Calculated properties

Compound; Symmetry; System; Method; Result; experiment
Ga2TeSe; R-3m; -; PBEsol; "a-axis length 3.977 Å; c 19.44 Å; density 6.473 g/cm3; average nearest-neighbour interatomic distance 2.782 Å; shortest Ga–X distance (X in the first shell) 2.753 Å; longest center-to-vertex distance in the Ga coordination polyhedron 2.870 Å"; -
Mg3InGaO6; R3m; -; r2SCAN+D3(BJ)-ATM; formation enthalpy -2.51 eV per atom; -
CuCeGe; P6₃/mmc, No. 194; ε_biax = +0.8% in the (0001) plane; AM05+SOC; magnetization M 0.27 Bohr magnetons per atom; unstrained CuCeGe (P63/mmc): saturation moment per atom 0.4 μB (powder, 4.2 K, magnetization to 35 T extrapolated to zero field)
SnAg₂SeSTe; Cc, No. 9; -; SOGGA; formation enthalpy -0.13 eV per atom; -